With PBE+U, we obtain for Fe<sub>5</sub>O<sub>8</sub>Sr in P4/m, no. 83 a ΔH<sub>f</sub> of -1.72 eV atom⁻¹.
Calculations on alpha-iron(III) oxide in R-3c, no. 167 (ferromagnetic (10-10) sheets with alternating magnetization) with LAK yield a maximum site-projected spin moment of 4.044 Bohr magnetons. In the lab, Fe2O3 (α, R-3c) shows an ordered moment of 4.9 μB (for Fe).
With GGA-PBE, we obtain for dinickel germanide in P6<sub>3</sub>/mmc, no. 194 (+2% biaxial strain parallel to (0001)) a cell parameter a of 4.108 angstrom, a length of lattice vector c of 5.027 angstrom, a mass density of 8.587 g cm⁻³, a mean NN distance of 2.419 angstrom, a shortest Ni–neighbor distance in the first coordination shell of 2.372 angstrom and a longest center-to-vertex distance in the Ni coordination polyhedron of 2.684 angstrom. As measured, unstrained Ni2Ge (NiAs type, P63/mmc) has a = 3.96 Å.
Calculations on BeLa<sub>2</sub>Sb<sub>2</sub>Te in P-6m2, no. 187 (P = 3 GPa) with r²SCAN yield a V/N of 36.2 Å³/atom.
Calculations on ordered Ga<sub>1.5</sub>Al<sub>0.5</sub>O<sub>3</sub> in Cm, no. 8 (ε_[100] = +3.6%, uniaxial) with GGA-PBEsol yield an energy relative to the unstrained structure of 6.082 meV/atom and a uniaxial stress (tension positive) of 5.592 GPa.
Calculations on CdHgS2 in P3m1 (on the lattice of CdHgSe2) with PET-OMat-S+D3(BJ) (machine-learned potential) yield a bulk elastic modulus of 29 GPa.
Calculations on HfO<sub>8</sub>Si<sub>2</sub>Sn in I-4m2, no. 119 with GGA-PBE yield a ΔH<sub>f</sub> of -2.64 eV atom⁻¹.
Calculations on Ga<sub>2</sub>N<sub>3</sub>Sb in P3m1, no. 156 with optB88-vdW yield a D(E) averaged from about 0.4 eV below to about 0.4 eV above E<sub>F</sub> of 0.183 states/eV per atom.
With r²SCAN, we obtain for delafossite CuInO2 in R-3m (remark: without LO-TO splitting) a top zone-centre optical mode of 672 1/cm. In the lab, it shows a highest zone-centre phonon of 678 cm⁻¹ (3-layer polytype, powder, Raman).
With GGA-PBE, we obtain for tetragonal barium peroxide in I4/mmm, no. 139 a calculated min. direct gap of 2.337 eV.
Calculations on hcp gold with GGA-PBE yield a min. optical phonon freq. at Γ (imag. as negative) of 39.82 1/cm.
With GGA-PBE, we obtain for SrMnZnSb2 in Pnma a magnetic moment per atom of 0.00 μB/atom.
Calculations on iron(II) telluride in Fm-3m, no. 225 with GGA-PBE (remark: not the ground state) yield a magnetic moment per atom of 1.29 μB/atom.
With WC, we obtain for N<sub>3</sub>Nb<sub>2</sub>Zr in C2/m, no. 12 a D(E) averaged from about 0.4 eV below to about 0.4 eV above E<sub>F</sub> of 0.415 states/eV per atom.
Calculations on B2 CoFe in Pm-3m with MACE-MPA-0 (machine-learned potential) yield a V/N of 11.7 Å³/atom. As measured, it has a volume of 11.66 Å³/atom (diffraction).
With GGA-PBEsol, we obtain for Ag3In in P-3m1 (-2.4% biaxial strain in the (0001) plane) an energy relative to the unstrained structure of 11.94 meV/atom and an avg. in-plane stress (+ = tension) of -4.559 GPa.
With DFT-LDA, we obtain for Br2Cl3F3 in Cm (remark: doubtful: it relaxed to a cell whose proportions differ from the given one's by over 8%) a V/N of 18.8 Å³/atom.
Calculations on Hg3SSeTe in No. 156 with GGA-PBE yield a Hill shear modulus of 13.10 GPa, a polycrystalline Young's modulus (Hill) of 35.47 GPa, an elastic tensor component C<sub>11</sub> of 61.76 GPa, an elastic tensor component C<sub>12</sub> of 30.76 GPa, an elastic tensor component C<sub>13</sub> of 27.49 GPa and an elastic tensor component C<sub>33</sub> of 70.28 GPa.
With vdW-DF-C09, we obtain for ordered Ta<sub>0.5</sub>Nb<sub>0.5</sub>WTe<sub>4</sub> in P-6m2, no. 187 a V/N of 25.5 Å³/atom.
Calculations on Al3As2Sb in P3m1 with GGA-PBE (remark: without LO-TO splitting) yield a top zone-centre optical mode of 358 1/cm.
Calculations on Ge5Si in P3m1 (+2% biaxial strain in the (0001) plane, other dimensions held) with GGA-PBEsol (remark: without LO-TO splitting) yield a top zone-centre optical mode of 377 1/cm.
With PBE+D3(BJ), we obtain for S<sub>4</sub>VW in P-6m2, no. 187 (+3% biaxial strain parallel to (10-10)) a magnetic moment per atom of 0.13 μB/atom.
With SevenNet-l3i5 (machine-learned potential), we obtain for Sn4SSe7 in C2 (remark: without LO-TO splitting) a top zone-centre optical mode of 309 1/cm.
With GGA-PBEsol, we obtain for cubic Laves phase Ir<sub>2</sub>Sc a bulk elastic modulus of 239 GPa.
Calculations on Ga<sub>8</sub>Hf in I4/mmm, no. 139 with PET-OMAD-S (machine-learned potential) yield a ΔH<sub>f</sub> of -0.09 eV atom⁻¹.
With PET-OMat-S (machine-learned potential), we obtain for Al<sub>3</sub>N<sub>8</sub>V<sub>3</sub> in R3, no. 146 a V/N of 11.6 Å³/atom.
Calculations on Mn2PbSb3O8 in Ama2 with PBE+U yield a maximum site-projected spin moment of 4.590 Bohr magnetons.
Calculations on orthorhombic magnesium silicon nitride in Pna2<sub>1</sub>, no. 33 (+2.4% biaxial strain parallel to (010)) with PET-OMat-S (machine-learned potential) yield an energy relative to the unstrained structure of 11.38 meV/atom and an avg. in-plane stress (+ = tension) of 6.964 GPa.
Calculations on double perovskite AlO<sub>6</sub>SbSr<sub>2</sub> with GGA-PBE yield a hole effective mass (harmonic mean over directions) of 0.960 m0.
Calculations on ordered Hf<sub>0.8</sub>Zr<sub>0.2</sub>N in R-3m, no. 166 (+3% biaxial strain parallel to (010)) with GGA-PBEsol yield a length of lattice vector c of 40.19 angstrom, a mass density of 12.24 g cm⁻³, a mean NN distance of 2.252 angstrom, a shortest Hf–neighbor distance in the first coordination shell of 2.227 angstrom, a longest center-to-vertex distance in the Hf coordination polyhedron of 2.323 angstrom and a (010) out-of-plane strain of -1.947 %.
With GGA-PBEsol, we obtain for Ca3In in Fm-3m (+2% biaxial strain in the (001) plane, other dimensions held) a calculated E<sub>g</sub> of 0.00 eV.
Calculations on Cl<sub>2</sub>LaP<sub>2</sub>Ta in R-3m, no. 166 with GGA-PBE yield a mass density of 5.389 g cm⁻³, a mean NN distance of 2.608 angstrom, a cell parameter a of 4.731 angstrom, a length of lattice vector c of 21.59 angstrom and an average nearest-neighbor distance at the 8-coordinate La site of 3.057 angstrom.